When B1 Ca1 Li1 O3 (P-1, triclinic) is calculated with MACE-MPA-0+D3(BJ) (machine-learned potential), the shear modulus (VRH average) is 32.08 GPa, the Hill-averaged Young's modulus is 85.24 GPa, the polycrystalline Poisson's ratio ν (Hill average) is 0.328, the longitudinal wave speed cL in a polycrystal is 6.925 km/s, the transverse sound velocity vt of the polycrystalline aggregate is 3.500 km/s and the θD from elastic constants is 522.4 K. When B2 In1 O6 Sr1 (R-3, rhombohedral) is calculated with DFT-LDA, the calculated energy gap is 0.00 eV. We ran MACE-MPA-0 (machine-learned potential) on BaAgGe3 (I4mm) and found that its average volume per atom is 23.8 A^3/atom. When Pb4ZnS3Se2 (I4mm) is calculated with hybrid DFT (HSE06), the calculated minimum direct band gap is 1.477 eV and the direction-averaged hole mass mh (harmonic mean) is 0.693 mₑ. We ran DFT (r2SCAN) on Ag4 Bi1 Sn1 (P4/mmm, tetragonal) and found that its average volume per atom is 20.9 A^3/atom. We ran DFT (r2SCAN) on Ag1 Au3 Ca2 In2 (P-4m2, tetragonal) and found that its density ρ is 9.828 g/cc, its mean NN distance is 3.009 angstrom, its a is 4.936 angstrom, its lattice parameter c is 6.994 angstrom, its average distance from Ag to its 8 nearest neighbors is 3.032 angstrom and its average distance from Au to its 8 nearest neighbors is 3.022 angstrom. When Cd1 Li1 P1 S4 (I-4, tetragonal) is calculated with PET-OMat-S (machine-learned potential), the average volume per atom is 24.3 A^3/atom. We ran mBEEF on As3 B4 Bi3 In2 (P3m1, trigonal) (constrained to the In2B4As3Sb3 lattice) and found that its DOS near EF (about ±0.4 eV) is 0.044 states/eV per atom. We ran vdW-DF2 on CsKRb2Mg4As4 (I4mm) and found that its direction-averaged hole mass mh (harmonic mean) is 0.672 mₑ. We ran DFT (PBEsol) on Al1 As1 Ga1 In1 Sb2 (Cc, monoclinic) and found that its average volume per atom is 28.3 A^3/atom. We ran hybrid DFT (HSE06) on Mo1 Pd2 (I4/mmm, tetragonal) (constrained to the TaPd2 lattice) and found that its DOS near EF (about ±0.2 eV) is 0.563 states/eV per atom and its ⟨vF⟩ is 2.875 10⁵ m/s. When Ag2HgPbS2TeSe (P1) is calculated with LAK (remark: doubtful: it includes the strain energy of another functional's geometry), the ΔHf is -0.17 eV per atom. When Ba2 O5 Y2 (C2/m, monoclinic) (ε_[100] = -3%, uniaxial) is calculated with BEEF-vdW, the average volume per atom is 17.7 A^3/atom. We ran DFT (r2SCAN) on Sb4 Si3 (Fd-3m, cubic) and found that its DOS near EF (about ±0.4 eV) is 0.577 states/eV per atom. When Co1 Ge1 Sn1 (F-43m, cubic) is calculated with hybrid DFT (HSE06), the average volume per atom is 16.8 A^3/atom. We ran hybrid DFT (HSE06) on Sc1 Zn2 Zr1 (Amm2, orthorhombic) and found that its calculated energy gap is 0.00 eV. When Ag2 Ba1 Sn3 (P6/mmm, hexagonal) is calculated with DFT (r2SCAN), the lowest ω_opt(Γ) (< 0 if imaginary) is 29.92 cm-1. We ran DFT (PBEsol) on K1 Na2 O1 P1 S3 (Cm, monoclinic) ((001) plane strained biaxially by +3%) and found that its static εr is 8.9. We ran optB88-vdW on Ca1 Ge2 Ir1 Ru1 (I-4m2, tetragonal) (remark: without LO-TO splitting) and found that its top zone-centre optical mode is 269 cm-1. We ran MACE-MPA-0 (machine-learned potential) on Ir1 Mn1 (Cmmm, orthorhombic) (remark: not the ground state) and found that its average volume per atom is 13.8 A^3/atom. Experiment gives Ir1 Mn1 (P4/mmm) a volume of 13.53 Å³/atom (diffraction). When Al4 As3 P1 (P-4m2, tetragonal) is calculated with WC, the calculated minimum direct band gap is 1.327 eV. When CsKSe (P42/mmc) is calculated with SG4, the B0 is 14 GPa. When cadmoselite (CdSe) ((11-20) plane strained biaxially by -1%) is calculated with DFT (PBEsol), the average volume per atom is 27.9 A^3/atom. Measurements on unstrained CdSe (P63mc) find a volume of 28.05 Å³/atom (diffraction). When Ba1 H1 Na1 O1 (P4/nmm, tetragonal) is calculated with DFT (r2SCAN), the conduction-band effective mass is 0.54 mₑ.